Computed values

Ba3Rh6Zn2Cd in C2/m, #12 by PET-OMat-S (machine-learned potential) => cell volume per atom 25.2 A^3/atom
Nb7Cr in Cmmm, #65 by SevenNet-0 (machine-learned potential) => E_form 0.05 eV/atom
Cu3Au3As2 in Fmmm by r2SCAN => mass density 7.404 g/cm^3, average nearest-neighbor distance 2.334 angstrom, lattice parameter along the a axis 9.067 angstrom, length of lattice vector b 9.426 angstrom, c 9.777 angstrom, average distance between Cu and its 2 nearest neighbours 2.268 angstrom
BiSb3P4Se4 in P1, #1 by TASK => computed smallest valence-to-conduction band gap at the same k-point 1.584 eV
GeSi7C2 in R3m, -3% biaxial strain in the (0001) plane by r2SCAN => electronic density of states near the Fermi level (within about 0.2 eV) 0.122 states/eV per atom, E_strain 19.15 meV/atom, average in-plane stress (tensile positive) -6.078 GPa
BaCdO2 in P3_121, #152 by PBEsol => lowest zone-center optical phonon frequency (negative if imaginary) 23.56 cm-1, ⟨ε∞⟩ 4.552, isotropically averaged refractive index n(λ → ∞) 2.134, birefringence Δn (ne − no) -0.006
YZrSn in P4/nmm, #129 by PBEsol => incompressibility 79 GPa
CoPdSn2 in P-3m1 by PBEsol => electrical resistivity at 300 K 10.3 micro-ohm cm
ScPtP in F-43m, #216 by HSE06 => E_form -1.30 eV/atom
Al4AsSb3 in P3m1, #156 by LDA (remark: without LO-TO splitting) => maximum zone-center phonon frequency (no LO-TO splitting) 358 cm-1
MgCdSSe in Pmm2, #25 by PET-MAD-S 1.6+D3(BJ) (machine-learned potential) => direction-averaged lattice contribution to the thermal conductivity at 300 K 9.182 W/(m K), mean phonon thermal conductivity κph at 300 K, excluding phonon-isotope scattering 9.553 W/(m K)
LaCoP in I4_1md, #109, +0.8% (001) biaxial strain by PBEsol+DMFT => largest screened d-shell local moment in the paramagnetic phase 0.354 μB, largest instantaneous d-electron local moment 1.457 μB, m*/m_band 1.461
Mo6B3C in Amm2, #38 by HSE06 => cell volume per atom 11.0 A^3/atom
YTaO4 in I4_1/amd, #141 by HSE06+BSE => Eb (lowest direct exciton) 0.822 eV, energy of the lowest optically active exciton 5.483 eV, n(589 nm) with excitonic effects 2.015
Cd2Zn2S3Se in Pm, on the lattice of Mg2Zn2S3Se by PBEsol => computed energy gap 1.38 eV
BaS2 in I4/mcm, #140, +0.5% (001) biaxial strain by HSE06 => computed energy gap 2.31 eV; vs observed: BaS2 (C2/c): band gap 2.72 eV (nanostructure, diffuse reflectance)